Calculated properties

GGA-PBE run on FeCrSb8 (C2/c) finished: largest spin moment on one atom = 2.760 μB
GFN1-xTB (tight binding) run on corundum-type gallia, uniaxial [0001] strain of +2.4% finished: volume = 11 Å³/atom [experiment: unstrained Ga2O3 (C2/m): volume 10.44 Å³/atom (273 K, diffraction)]
GFN1-xTB (tight binding) run on SnSi5C6 (C2), at a pressure of 15 GPa finished: hole mass (harmonic mean over directions) = 0.807 m_e
HSE06@PBE run on SnHfSi2O8 (I-4) finished: theoretical band gap = 4.9 eV
GGA-PBE run on Ni3PdGe4 (Pm) finished: density of states within about 0.2 eV of the Fermi level = 0.323 states/eV per atom
GGA-PBEsol run on CoCuSr2O6 (P4/mmm) finished: density = 5.923 g/cm³, mean distance to the nearest neighbour = 2.032 Å, lattice constant a = 3.812 Å, lattice constant c = 7.597 Å, mean distance from the Cu site to its 6 nearest neighbours = 1.929 Å
MACE-MPA-0 (machine-learned potential) run on Ni3PtSi8 (R-3m) finished: shear modulus (Hill average) = 35.72 GPa, Young's modulus (Hill average) = 99.34 GPa, elastic constant C11 = 190.3 GPa, elastic constant C12 = 122.2 GPa, elastic constant C13 = 131.0 GPa, elastic constant C33 = 220.8 GPa
GGA-PBEsol run on AlRuLa2O6 (R-3), uniaxial [0001] strain of -1% finished: mean transverse strain = 0.324 %
GGA-PBEsol run on CuH2 (P42/mnm) finished: formation energy = 0.2 eV/atom
HSE06 hybrid DFT run on CdZnO2 (R-3m), on the lattice of MgZnO2 finished: theoretical band gap = 2.1 eV
GGA-PBE run on MgNa2C2O6 (R-3), at a pressure of 7.5 GPa finished: electron effective mass = 1.27 m_e
rSCAN run on ReSeTe, 2D sheet (remark: doubtful) finished: work function = 3.7 eV